First-principles data

* CuPt-ordered InGaP2 in R3m, +3% biaxial strain in the (0001) plane, other dimensions held: HSE06@PBE calculated band-gap energy 1.06 eV [experimental value: unstrained Ga0.5In0.5P (CuPt-ordered, R3m): band gap 1.85 eV (298 K, ordered alloy, smallest gap observed)]
* SnWO$_{5}$ in Cm, at 2.5 GPa: PET-OMat-S (machine-learned potential) average volume per atom 13.0 Å³/atom
* Pb2HfTiO6 in I4mm, at 7.5 GPa: WC (remark: doubtful) effective mass of electrons 0.81 mₑ
* CrSbO$_{4}$ in Cmcm: PET-OMat-S+D3(BJ) (machine-learned potential) (remark: not the ground state) Hill-averaged shear modulus G$_{H}$ 38.39 GPa, E$_{Hill}$ 99.89 GPa, Poisson's ratio (Voigt–Reuss–Hill average) 0.301, aggregate compressional wave velocity V$_{P}$ 5.061 km s⁻¹, polycrystalline transverse sound velocity 2.700 km s⁻¹, θ$_{D}$ from elastic constants 387.0 K
* cubic LaAlO$_{3}$ in Pm$\bar{3}$m, +2% biaxial strain in the (001) plane, other dimensions held: DFT (PBE) softest optical mode frequency at q = 0 (negative if unstable) 103.1 1/cm
* Hf3TiVN5 in Imm2: PET-MAD-S 1.6 (machine-learned potential) softest optical mode frequency at q = 0 (negative if unstable) -38.47 1/cm
* delta-TiN, +1.5% biaxial strain in the (001) plane: r2SCAN+rVV10 softest optical mode frequency at q = 0 (negative if unstable) 485.0 1/cm
* orthorhombic GeS in Pnma: rSCAN calculated lowest direct band-gap energy E$_{dir}$ 1.365 eV [experimental value: smallest direct gap 1.6 eV (single crystal, room-temperature absorption)]
* ZnSc$_{2}$GeO$_{6}$ in I4/m: DFT (PBEsol) effective mass of electrons 1.66 mₑ
* BiSbSeTe$_{2}$ in R3m, -0.75% biaxial strain in the (0001) plane: PBE+D3(BJ) unit cell dimension a 4.210 angstrom, c 29.77 angstrom, calculated density 7.249 g/cm^3, mean nearest-neighbour (NN) spacing 3.010 angstrom, shortest bond length from Bi to its first coordination sphere 3.038 angstrom, first-shell Bi bond distance (max.) 3.065 angstrom
* VO$_{2}$ in Fm$\bar{3}$m, at 6 GPa: DFT (PBEsol) unit cell dimension a 4.680 angstrom, calculated density 5.376 g/cm^3, mean nearest-neighbour (NN) spacing 2.026 angstrom, mean bond length between the V site and its 8 nearest neighbours 2.026 angstrom [experimental value: VO2 (P21/c) at ambient pressure: density 4.65 g/cm³ (specific gravity)]
* Li$_{3}$SbTe$_{3}$S in R3m: DFT (PBE) average volume per atom 37.1 Å³/atom